## PbBi2SnO6 [R3]
B1WC results
calculated electronic band gap: 3.2 eV

## SeTl2 [#164], lattice parameters set to In2Se values
SevenNet-0 (machine-learned potential) results
lowest zone-center optical phonon frequency (negative if imaginary): 50.99 cm-1

## wurtzite GaP [P63mc], at 1 GPa
PBEsol results
remark: without LO-TO splitting
highest Γ-point phonon frequency: 372 cm-1
expt.: GaP (zinc blende, F-43m) at ambient pressure: highest zone-centre phonon 367 cm⁻¹ (Raman spectroscopy)

## O2Sn [#72]
DD-r2SCANH results
calculated electronic band gap: 4.6 eV
expt.: O2Sn (tetragonal): band gap 3.6 eV (bulk value)